Calculated properties

| Crystal | Symmetry | Case | Functional | Remark | Result | observed |
|---|---|---|---|---|---|---|
| SnHg$_2$GeAs$_2$P$_2$ | C2 | - | B1WC | - | energy of mixing from Hg2SnGeP4 and Hg2SnGeAs4 in the I-4 structure 6.390 meV/atom | - |
| AlCuMo$_2$ | I4/mmm | - | AM05 | - | calculated band gap 0.00 eV | - |
| Sr$_2$RbCsAs$_2$ | P4mm | - | PET-MAD-S 1.6 (machine-learned potential) | - | elastic constant C44 1.59 GPa; Poisson's ratio (Hill average) 0.355; longitudinal speed of sound in a polycrystal 2.693 km/s; transverse speed of sound in a polycrystal 1.278 km/s; elastic Debye temperature 124.7 K | - |
| Ba2CuO2F2 | I4/mmm | - | DFT-r2SCAN | - | volume 16.0 Å³/atom | - |
| tetradymite (Bi$_2$Te$_2$S) | R-3m | shear strain of +1.2% between the [11-20] and [0001] directions | rVV10 | without LO-TO splitting | top optical phonon 183 cm-1 | - |
| L12 Rh$_3$Ti | - | - | AM05 | - | density of states within about 0.2 eV of the Fermi level 0.961 states/eV per atom; mean Fermi velocity 3.930 10⁵ m/s | - |
| nickel monoboride | Pnma | - | DFT-r2SCAN | - | energy of formation -0.24 eV/atom | NiB (Cmcm): formation enthalpy = -46 kJ/mol (quoted from thermochemical reference data) |
| HfMnRu2 | P4/mmm | on the lattice of NbMnRu2 | MACE-MPA-0 (machine-learned potential) | without LO-TO splitting | top optical phonon 237 cm-1 | - |
| Nb3W | Pm-3n | +2.25% shear strain between [001] and [110] | PET-OMat-S (machine-learned potential) | without LO-TO splitting | top optical phonon 297 cm-1 | - |
| Pt$_2$S$_2$SeTe | Pm | shear strain of +1.5% between the [010] and [100] directions | rVV10 | - | calculated band gap 0.00 eV | - |
| YNa$_2$SbSe$_4$ | P2/m | - | DFT (LDA) | - | volume 24.2 Å³/atom | - |
| Zn$_3$Ag$_2$Ni | P4/mmm | - | SevenNet-0 (machine-learned potential) | - | lowest optical phonon at the zone centre (negative if imaginary) 46.45 cm⁻¹ | - |